Computed values

When Hf2Nb3BC4 (space group Cmcm) is calculated with r²SCAN, the V/N is 11.8 Å3/atom.
When Zr2CP (space group #194) is calculated with r²SCAN, the V/N is 15.8 Å3/atom.
We ran r²SCAN on tetragonal PbTiO3 and found that its V/N is 13.2 Å3/atom. Experiment gives it a volume of 12.66 Å³/atom (90 K, diffraction).
We ran r²SCAN on Sc3BeAl3Si2 (space group #189) and found that its V/N is 16.4 Å3/atom.
We ran r²SCAN on Mn2ZnAl (space group Fm-3m) and found that its V/N is 14.1 Å3/atom.
We ran r²SCAN on Zr5BeSb3 (space group #193) and found that its V/N is 20.4 Å3/atom.
When BaCu8As4 (space group I4/m) is calculated with GGA-PBE, the V/N is 16.9 Å3/atom. As measured, BaCu8As4 (I4/m) has a volume of 16.69 Å³/atom (diffraction).
We ran r2SCAN+rVV10 on Tl2CdZrSe4 (space group #121) and found that its V/N is 27.8 Å3/atom.
We ran r²SCAN on Hf2ZrO6 (space group #31) and found that its V/N is 11.2 Å3/atom.
When LaZnSn (space group #187) is calculated with r²SCAN, the V/N is 26.4 Å3/atom.
When EuCu2 (space group #74) is calculated with r²SCAN, the V/N is 19.1 Å3/atom.
When LaIrPtSnGe (space group #129) is calculated with GGA-PBE, the V/N is 20.8 Å3/atom.